Calculated properties

When ordered ZrSb0.5As0.5 (space group R3m) is calculated with r2SCAN, the heat of formation is -1.09 eV atom⁻¹.

We ran HSE06 on LiCuO (space group I4/mmm) and found that its heat of formation is -1.26 eV atom⁻¹. In experiments on it, the formation enthalpy is -391.9 kJ/mol (powder, 298 K, oxide melt drop solution calorimetry).

When antiperovskite Mn3PdN is calculated with PBE, the heat of formation is -0.29 eV atom⁻¹.

When sodium metaantimonite (space group C2/c) is calculated with PBE, the heat of formation is -1.47 eV atom⁻¹.

When LaGeI (space group P-3m1) is calculated with PBE, the heat of formation is -1.14 eV atom⁻¹.

We ran r2SCAN on Sc3CSb (space group Pm-3m) and found that its heat of formation is -0.90 eV atom⁻¹.

We ran r2SCAN0 on lithium silicofluoride (space group P-31m) and found that its heat of formation is -3.46 eV atom⁻¹. Measurements on Li2SiF6 (P321) find a formation enthalpy of -2880 kJ/mol (298.15 K).

We ran r2SCAN+rVV10 on Cs2LiVF6 (space group I4/mmm) and found that its heat of formation is -3.23 eV atom⁻¹.